Calculated properties

GGA-PBE run on SnGe7 (space group P-43m) finished: calculated density = 5.119 g/cm^3, average nearest-neighbor distance = 2.534 angstrom, a-axis lattice constant = 5.881 angstrom, avg. NN distance at the Ge site (4 neighbors) = 2.536 angstrom
r²SCAN run on TiMo3CN3 (space group P3m1), +0.8% biaxial strain in the (0001) plane finished: a-axis lattice constant = 2.899 angstrom, c = 11.17 angstrom, calculated density = 7.960 g/cm^3, average nearest-neighbor distance = 2.162 angstrom, minimum first-shell coordination distance d_min of Mo = 2.144 angstrom, maximum first-shell bond length around molybdenum = 2.253 angstrom
vdW-DF-cx run on WVO4 (space group P21/c), no spin finished: average volume per atom = 10.4 Å^3/atom
PBE+D3(BJ) run on TaMoS4 (space group P-6m2), +0.75% shear strain between [1-100] and [11-20] finished: average nearest-neighbor distance = 2.430 angstrom, minimum first-shell coordination distance d_min of Mo = 2.412 angstrom, maximum first-shell bond length around molybdenum = 2.418 angstrom
vdW-DF-cx run on HfZrCo6B (space group P4mm) finished: calculated energy band gap = 0.00 eV
HSE06@PBE run on ordered InSe0.5S0.5, 2D form, +0.5% biaxial strain in its plane finished: calculated Eg (direct) = 2.258 eV
PET-OMat-S (machine-learned potential) run on Pt3PdGeSi3 (space group Pm), -3.6% uniaxial strain along [010] finished: average volume per atom = 15.5 Å^3/atom
LDA run on GeBi2Te4 (space group R-3m) finished: calculated energy band gap = 0.49 eV; vs experimental value: band gap = 0.2 eV
r²SCAN run on IrPtGe2 (space group Pmn21), +1.6% biaxial strain in the (001) plane finished: calculated energy band gap = 0.00 eV
PBEsol+SOC run on D022 TiAl3 (space group I4/mmm) finished: average volume per atom = 15.6 Å^3/atom
PET-MAD-S 1.6 (machine-learned potential) run on ordered Ge0.75Si0.25O2 (space group R-3), -3% biaxial strain in the (10-10) plane finished: average volume per atom = 7.9 Å^3/atom
MACE-MPA-0 (machine-learned potential) run on Fe3Co2Ni7 (space group Pmmm) (remark: without LO-TO splitting) finished: highest Γ-point phonon frequency = 262 1/cm
GGA-PBEsol run on ordered Ga0.25Al0.75N (space group P3m1) finished: CBM effective mass = 0.27 m_0
MS2 run on NbSi3C2Ge2 (space group Amm2), at 10 GPa finished: calculated energy band gap = 0.00 eV
PET-OMat-S (machine-learned potential) run on MoMnN (space group Fdd2) finished: total-energy difference E − E(ordered I-4m2) = -6.781 meV/atom
LAK run on Ti6C5N (space group P-3m1) (remark: doubtful: it includes the strain energy of another functional's geometry) finished: E_form = -1.12 eV atom⁻¹
GGA-PBEsol run on hexagonal GaN, -1.2% uniaxial strain along [1-100] finished: average volume per atom = 11.3 Å^3/atom; vs experimental value: unstrained GaN (P63mc): volume = 11.52 Å³/atom (diffraction)
PET-MAD-S 1.6 (machine-learned potential) run on Te-I, -1% biaxial strain in the (0001) plane finished: lowest ω_opt(Γ) (< 0 if imaginary) = 84.72 1/cm
GGA-PBE run on SrAgNiAs2 (space group I-4m2), -1% biaxial strain in the (001) plane finished: near-Fermi-level density of states (DOS, window half-width ≈ 0.2 eV) = 0.383 states/eV per atom
r²SCAN run on TaNbC (space group P3m1), P3m1 order with 50% unlike pairs finished: a-axis lattice constant = 3.123 angstrom, c = 14.89 angstrom, calculated density = 11.32 g/cm^3, average nearest-neighbor distance = 2.192 angstrom
GGA-PBEsol run on BAlAs2 (space group P-3m1) finished: average volume per atom = 15.0 Å^3/atom
LDA run on PbTi2SiO8 (space group P3m1), at 4 GPa finished: average volume per atom = 22.4 Å^3/atom
Stillinger-Weber (force field) run on ordered ZnS0.5Se0.5 (space group R3m) finished: single-crystal elastic constant C44 = 35.41 GPa
PBE+D3(BJ) run on TaMo3S7Te (space group Cm) finished: average volume per atom = 18.5 Å^3/atom